Computed values

Hf2Sn in Cmmm, -1% isotropic strain within the (100) plane
functional: DFT (PBEsol)
remark: without LO-TO splitting
top optical phonon: 181 cm⁻¹

Cd3Zn4S6Se in R3m
functional: DFT (PBEsol)
remark: without LO-TO splitting
top optical phonon: 337 cm⁻¹

CuBiOTe in P4/nmm
functional: DFT (r2SCAN)
remark: without LO-TO splitting
top optical phonon: 375 cm⁻¹

YTi2TaO8 in I-4m2
functional: DFT (r2SCAN)
remark: without LO-TO splitting
top optical phonon: 903 cm⁻¹

CdBe6S7 in R3m
functional: PET-MAD-S 1.6+D3(BJ) (machine-learned potential)
remark: without LO-TO splitting
top optical phonon: 666 cm⁻¹

MgS in P6_3mc, P = 10 GPa
functional: DFT (PBEsol)
remark: without LO-TO splitting
top optical phonon: 480 cm⁻¹
measured: MgS (Fm-3m) at ambient pressure: highest zone-centre phonon = 240 cm⁻¹ (infrared spectroscopy)

KAgTiF6 in P312
functional: SevenNet-0+D3(BJ) (machine-learned potential)
remark: without LO-TO splitting
top optical phonon: 555 cm⁻¹

Hf3Si4C7 in R3m
functional: SevenNet-0 (machine-learned potential)
remark: without LO-TO splitting
top optical phonon: 835 cm⁻¹

In4SeS3 in Cm
functional: r2SCAN+D3(BJ)
remark: without LO-TO splitting
top optical phonon: 310 cm⁻¹

stannite-type Cu2MgSnSe4
functional: DFT (r2SCAN)
remark: without LO-TO splitting
top optical phonon: 296 cm⁻¹

Ti2Li in I4/mmm
functional: DFT (PBEsol)
remark: without LO-TO splitting
top optical phonon: 318 cm⁻¹

ZrPt8 in I4/mmm, in the unit cell of WPt8
functional: GFN1-xTB (tight binding)
remark: without LO-TO splitting
top optical phonon: 169 cm⁻¹

BiInS3 in P2_1/m, +0.8% isotropic strain within the (010) plane
functional: DFT (r2SCAN)
remark: without LO-TO splitting
top optical phonon: 298 cm⁻¹

BiScSeTe2 in R-3m
functional: r2SCAN+rVV10
remark: without LO-TO splitting
top optical phonon: 245 cm⁻¹

Mg2TiAl in P4/mmm
functional: hybrid DFT (HSE06)
remark: without LO-TO splitting
top optical phonon: 329 cm⁻¹

Mg2Zn2S3Se in Pm, ε_[010] = +1.6%, uniaxial
functional: DFT (r2SCAN)
remark: without LO-TO splitting
top optical phonon: 355 cm⁻¹